First-principles data

orthorhombic Gd₂AlGe₂ (Immm) by DFT (r2SCAN) → formation energy per atom -0.78 eV atom⁻¹
monoclinic sodium tetrahydroxyborate (Cc) by DD-r2SCANH → DD-r²SCANH Eg(min. direct) − Eg(fundamental) 0.04 eV
monoclinic Li₂Fe₅S₈ (C2/m) by DFT (r2SCAN) → site magnetic moment (max.) 3.53 Bohr magnetons, net magnetization 0.18 T, magnitude of the spin polarisation of the Fermi-level density of states 85 %, magnetic energy difference ΔE = E_other − EFM (lowest-energy other order) -390 meV per magnetic atom
C14 ScFe2 (P63/mmc) by DFT-PBE → V/N 14.0 A^3/atom [measured: ScFe2 (Fd-3m): volume = 14.53 Å³/atom (diffraction)]